V3AuN (Pm-3m): theory against experiment

### Lattice constant a
| source | value | notes |
|---|---|---|
| DFT-PBEsol | 3.923 Å | calculated |
| lab | 3.962 Å | - |